Computed values

* ordered Sn0.2Si0.8 in Cm, B(Si) defect (site 2 of 5), 1 of 24 replaced: vdW-DF3-opt2 (remark: doubtful: it includes the strain energy of another functional's geometry) ΔE_sub 0.54 eV
* Ga2Al3N4P in R3m, neutral V(Al) defect (site 2 of 3), 30-atom simulation cell, with respect to the elemental phases: PET-OMAD-S (machine-learned potential) defect formation energy 0.56 eV
* TiMoGe4 in F222: r2SCAN+SOC (remark: doubtful: it includes the strain energy of another functional's geometry) E_f -0.21 eV/atom
* VTaNbC3 (110) surface in I4mm, 8.7 Å thick film: MACE-MPA-0 (machine-learned potential) specific surface energy 1.57 J/m^2
* Sc2Zr3C4 in C2/m, Ta substituting for Zr (6-fold site), 1 in 9: HSE06 density of states within about 0.4 eV of the Fermi energy 0.240 states/eV per atom
* fluorite-type PtSn2 in Fm-3m, In(Pt) defect, 1 of 8 replaced: r2SCAN length of lattice vector a 6.564 Å, mean distance between the dopant and its 8 nearest neighbours 2.975 Å, volume change per atom 3.881 %
* orthorhombic SnS in Pnma: AK13 computed largest gap near E_F 1.745 eV, computed energy gap between occupied and unoccupied states 1.745 eV [experiment: band gap = 1.16 eV (orthorhombic (GeS-type, Pnma), single crystal, 20 K, x-polarised optical absorption)]
* BaSnPbTe3 in C2/m: PBEsol hole effective mass (harmonic mean over directions) 0.251 mₑ, mixing energy relative to BaPb2Te3 and BaSn2Te3 in the P-3m1 structure 0.941 meV atom⁻¹
* Sr3LiAu2Sn3 in R32: HSEsol+SOC density of states within about 0.4 eV of the Fermi energy 0.261 states/eV per atom
* BaPbHgO2Br2 in Cm: HISS+SOC computed lowest direct bandgap 4.119 eV
* Zr4WZn3 in P4/mmm, Ni substituting for Zn (next to 1 W, 5 Zn and 8 Zr), 1 in 12: optPBE-vdW (remark: doubtful: it includes the strain energy of another functional's geometry) ΔE_sub 0.08 eV
* CaCo2SiP in I4mm, neutral V(Si) defect, 25-atom simulation cell, with respect to the elemental phases: vdW-DF-cx (remark: doubtful: it includes the strain energy of another functional's geometry) defect formation energy 3.03 eV